DFT results

intermetallic IrRhIn2 (space group Fm-3m); r²SCAN; a 6.430 Å
Lu2Pt (space group Pnma); r²SCAN; a 6.961 Å; b-axis lattice constant 4.654 Å; cell parameter along the c axis 8.554 Å; crystal density 13.06 g/cm^3; mean NN distance 2.787 Å; minimum interatomic distance 2.777 Å
tantalum tungsten molybdenum selenide (TaWMo2Se8) (space group Imm2), Ga_Mo, 1 out of 4; r2SCAN+D3(BJ); a 3.391 Å; b-axis lattice constant 25.70 Å; cell parameter along the c axis 5.890 Å; relative variation of the volume per atom 2.681 %
magnesium nickel oxide (MgNi4O8) (space group R-3m), Co_Ni (site 2 of 2), 1 out of 8; GGA-PBEsol; a 5.614 Å; cell parameter along the c axis 14.52 Å; avg. dopant–NN distance (6 neighbors) 1.908 Å; relative variation of the volume per atom -1.514 %
InAl2P2Sb (space group Cm), N_P (next to 3 Al and 1 In), 1 out of 12; r²SCAN; a 13.44 Å; b-axis lattice constant 4.079 Å; cell parameter along the c axis 5.788 Å; avg. dopant–NN distance (4 neighbors) 2.079 Å; relative variation of the volume per atom -3.328 %
CaRhZn (space group C2/m); r²SCAN; a 9.162 Å; b-axis lattice constant 5.270 Å; cell parameter along the c axis 5.666 Å
Sr2Zn2As3 (space group C2/m), Cd substituting for Zn (site 1 of 2), 1 in 12; r²SCAN; a 16.32 Å; b-axis lattice constant 4.300 Å; cell parameter along the c axis 12.01 Å; avg. dopant–NN distance (4 neighbors) 2.699 Å; relative variation of the volume per atom 0.876 %
intermetallic BaPd5Au7 (space group Imm2); r²SCAN; a 5.508 Å; b-axis lattice constant 9.345 Å; cell parameter along the c axis 9.339 Å
Ga4AlN5 (space group Imm2), C substituting for N (next to 4 Ga), 1 in 25; r²SCAN; a 3.163 Å; b-axis lattice constant 15.86 Å; cell parameter along the c axis 4.478 Å; avg. dopant–NN distance (4 neighbors) 1.952 Å; relative variation of the volume per atom 0.475 %
AgAl6 (space group I4/mmm); r²SCAN; a 2.860 Å; cell parameter along the c axis 27.56 Å
strontium scandium bismuth oxide (Sr2ScBiO6) (space group P21/c); HSE; a 5.766 Å; b-axis lattice constant 5.812 Å; cell parameter along the c axis 10.00 Å; crystal density 6.369 g/cm^3; mean NN distance 2.171 Å; interaxial angle β in the conventional cell 125.2 ° [measured: a = 5.785, b = 5.785 Å (powder X-ray and electron diffraction, on the paper's own axes)]
BaCrO4 (space group I41/amd), Cs substituting for Ba, 1 in 6; r²SCAN; a 7.948 Å; cell parameter along the c axis 6.961 Å; avg. dopant–NN distance (8 neighbors) 2.889 Å; relative variation of the volume per atom 3.149 %
magnesium rhodium germanide (MgRh4Ge6) (space group I-42m); r²SCAN; a 6.437 Å; cell parameter along the c axis 9.055 Å
zinc metasilicate (space group Ibam), Mo_Si, 1 out of 8; r²SCAN; a 9.394 Å; b-axis lattice constant 10.86 Å; cell parameter along the c axis 5.509 Å; avg. dopant–NN distance (4 neighbors) 1.897 Å; relative variation of the volume per atom 0.937 %
yttrium scandium indium nitride (Y6ScInN8) (space group P2/m); r²SCAN; a 5.928 Å; b-axis lattice constant 3.416 Å; cell parameter along the c axis 11.24 Å
wolframite-type GaTaO4 (space group P2/c), Pt substituting for Ga, 12.5% Pt; HSE; a 4.602 Å; b-axis lattice constant 5.614 Å; cell parameter along the c axis 4.983 Å; avg. dopant–NN distance (6 neighbors) 2.075 Å; relative variation of the volume per atom 1.295 %
tantalum disilicide (space group P3112), As_Si, 1 out of 18; r²SCAN; a 4.792 Å; cell parameter along the c axis 6.569 Å; avg. dopant–NN distance (14 neighbors) 2.877 Å; relative variation of the volume per atom 0.624 %
intermetallic WMn2 (space group P63/mmc); r²SCAN; a 4.676 Å; cell parameter along the c axis 7.686 Å
intermetallic Sc2Ag2Al (space group Cmmm); r²SCAN; a 4.428 Å; b-axis lattice constant 13.93 Å; cell parameter along the c axis 3.137 Å; crystal density 5.710 g/cm^3; mean NN distance 2.793 Å; minimum interatomic distance 2.695 Å
ordered ZrS0.4Se1.6 (space group P-1); r2SCAN+D3(BJ); a 3.767 Å; b-axis lattice constant 7.185 Å; cell parameter along the c axis 14.40 Å
LuPdSn (space group P31m), Y substituting for Lu, 1 in 9; r²SCAN; a 7.453 Å; cell parameter along the c axis 3.912 Å; avg. dopant–NN distance (11 neighbors) 3.161 Å; relative variation of the volume per atom 0.505 %
intermetallic CrMnAl2 (space group P4mm); r²SCAN; a 2.911 Å; cell parameter along the c axis 5.854 Å; crystal density 5.384 g/cm^3; mean NN distance 2.464 Å; minimum interatomic distance 2.434 Å
In5Sn3 (space group P4/mmm); r²SCAN (remark: doubtful: the k-mesh, or the interpolation on it, may be too coarse); a 3.520 Å; cell parameter along the c axis 17.23 Å
Zr2Ti2VC5 (space group R-3m), B substituting for C (next to 3 Ti and 3 Zr), 1 in 20; r²SCAN; a 3.164 Å; cell parameter along the c axis 38.44 Å; avg. dopant–NN distance (6 neighbors) 2.290 Å; relative variation of the volume per atom 0.550 %